Calculated properties

PET-OMAD-S (machine-learned potential) predicts that Mg3Bi2 (space group Pn-3m, no. 224) has a lowest optical phonon frequency at Γ (imaginary shown as negative) of -42.03 1/cm.
HSE06+D3(BJ) gives GeHfO4 (space group P-3m1, no. 164) (ordered P3m1 structure with 38% unlike-atom pairs) (remark: doubtful: it includes the strain energy of another functional's geometry) an E − E(P-6m2 ordering) of 68.10 meV/atom.
PBE predicts that L12 ScGa3 (space group Pm-3m, no. 221) (remark: without LO-TO splitting) has a highest-frequency Γ mode without LO–TO splitting of 239 1/cm.
AM05 predicts that Co5Pt3Ni2 (space group P4/mmm, no. 123) (remark: doubtful: it includes the strain energy of another functional's geometry) has a ΔH_f of 0.00 eV atom⁻¹.
PBEsol predicts that chalcopyrite CdSiAs2 has an average volume per atom of 23.8 Å3/atom.
MACE-MPA-0+D3(BJ) (machine-learned potential) gives InGaP2 (space group P3m1) (remark: without LO-TO splitting) a highest-frequency Γ mode without LO–TO splitting of 365 1/cm. Measurements on InGaP2 (alloy, F-43m) find a highest zone-centre phonon of 372 cm⁻¹ (infrared transmission).
PBE predicts that Ba2SrTi3O9 (space group P4mm, no. 99) (+1% equibiaxial strain in (100)) has a theoretical minimum direct energy gap of 2.386 eV.
r2SCAN predicts that a two-dimensional structure of Ge2BiSb3Te8 (under an in-plane biaxial strain of +2.25%) has an energy difference ΔE with respect to the unstrained lattice of 7.445 meV/atom and a mean in-plane 2D stress (positive = tensile) of 2.356 N/m.
rigid-ion Morse (force field) predicts that Mg3Mn4O7 (space group Immm) (-1.2% biaxial strain in the (100) plane) has an average volume per atom of 10.2 Å3/atom.
rev-vdW-DF2 gives Sn3ZnO4 (space group R3m, no. 160) (at p = 2 GPa) a CBM effective mass of 0.67 m_e.
PBE gives YIr2Si2 (space group I4/mmm) (at 9 GPa) an average volume per atom of 15.9 Å3/atom. Experimentally, YIr2Si2 (P4/nmm) at ambient pressure has a volume of 16.12 Å³/atom (293 K, diffraction).
CHGNet 0.3.0 (machine-learned potential) predicts that LuPb2VO6 (space group P4/mmm, no. 123) (remark: without LO-TO splitting) has a highest-frequency Γ mode without LO–TO splitting of 849 1/cm.
r2SCAN predicts that RbAu3Se2 (space group P-3m1, no. 164) has a lowest optical phonon frequency at Γ (imaginary shown as negative) of 35.00 1/cm.
optB88-vdW predicts that MoTeSe (space group P3m1, no. 156) has a theoretical electronic band gap of 0.00 eV.
revTPSS predicts that LiHgB2 (space group P-6m2) (at 6 GPa) has a theoretical electronic band gap of 0.00 eV.
PET-MAD-S 1.6 (machine-learned potential) predicts that rutile SnO2 (space group P4_2/mnm, no. 136) (applied [100]–[001] shear of +3.6%) has a lowest optical phonon frequency at Γ (imaginary shown as negative) of 114.9 1/cm.
LDA gives ordered PbGe0.5Si0.5 (space group R3m, no. 160) (same cell size and shape as Sn2GeSi) an average nearest-neighbor distance ⟨d_NN⟩ of 2.871 Å and an average Pb-site bond length (4 nearest neighbors) of 3.012 Å.
r2SCAN predicts that Li6O2ClBr (space group P4/mmm, no. 123) (+1% equibiaxial strain in (001)) has a lowest optical phonon frequency at Γ (imaginary shown as negative) of 110.0 1/cm.
r2SCAN predicts that VPt2Si3 (space group Pmc2_1, no. 26) (+1% equibiaxial strain in (001)) has a lattice parameter a of 3.509 Å, a cell parameter along the b axis of 9.187 Å, a unit-cell parameter c of 5.394 Å, a density of 10.03 g/cm^3, an average nearest-neighbor distance ⟨d_NN⟩ of 2.437 Å and a shortest Si–neighbor distance in the first coordination shell of 2.385 Å.
LDA gives GaAlN2 (space group P3m1) an energy per atom referenced to the Pmn21 structure of 4.11 meV/atom.
WC predicts that hcp Ir (space group P63/mmc) has a density of states within about 0.2 eV of the Fermi energy of 1.181 states/eV per atom.
PBEsol predicts that ordered Ge0.5Sn0.5O2 (space group P-4m2, no. 115) has a density of 6.639 g/cm^3, an average nearest-neighbor distance ⟨d_NN⟩ of 1.926 Å, a lattice parameter a of 3.389 Å, a unit-cell parameter c of 5.560 Å and an average Ge-site bond length (4 nearest neighbors) of 1.885 Å.
PBEsol gives ordered Al0.25Ga0.75P (space group P-43m, no. 215) a direction-averaged hole mass m_h (harmonic mean) of 0.244 m_e.
HSE06@PBE gives zinc-blende AlAs (space group F-43m, no. 216) (+1% biaxial strain parallel to (001), zero out-of-plane strain) a theoretical electronic band gap of 2.11 eV. When unstrained AlAs (zincblende, F-43m) is measured, the band gap is 2.13 eV (300 K).